HSE06@PBE run on calcite calcium carbonate (R-3c, no. 167), (0001) biaxial strain, ε = +1.6% finished: computed smallest direct gap = 7.427 eV
PBE0@PBE run on 10H-silicon carbide (P3m1, no. 156) finished: computed smallest direct gap = 4.823 eV; vs experiment: SiC (cubic, F-43m): smallest direct gap 6.0 eV (300 K)
GGA-PBEsol run on MgCdZnO3 (P-3m1), -1% biaxial strain in the (11-20) plane finished: computed smallest direct gap = 1.003 eV
GW (G0W0@PBE) run on α-SnS (Pnma) (remark: doubtful) finished: computed smallest direct gap = 1.211 eV; vs experiment: smallest direct gap 1.5 eV (orthorhombic alpha)
HSE06 run on MoSeTe, ultrathin sheet finished: computed smallest direct gap = 1.806 eV
HSE06@PBE run on orthorhombic HfSnGe2O8 (Cmm2, no. 35) finished: computed smallest direct gap = 3.604 eV
HSE06@PBE run on indium monosulfide, ultrathin sheet finished: computed smallest direct gap = 2.858 eV
GGA-PBE run on orthorhombic Pb2TiSnO6 (Pmm2, no. 25), (100) biaxial strain, ε = +2% finished: computed smallest direct gap = 1.885 eV